DFT results

With EAM (force field), we obtain for MgAg₂ [#194] a mean atomic volume of 19.5 Å³ per atom.
Calculations on PtPdSe₄ [#14] (at a pressure of 0.5 GPa) with rev-vdW-DF2 yield a mean atomic volume of 21.9 Å³ per atom.
With MACE-MPA-0 (machine-learned potential), we obtain for Ni2GeSi [P21/m] a mean atomic volume of 12.9 Å³ per atom.
Calculations on Mn3IrN [Pm-3m] (-0.5% biaxial strain in the (001) plane) with PBE (remark: doubtful) yield a mean atomic volume of 10.6 Å³ per atom. Experiment gives unstrained Mn3IrN (Pm-3m) a volume of 11.98 Å³/atom (diffraction).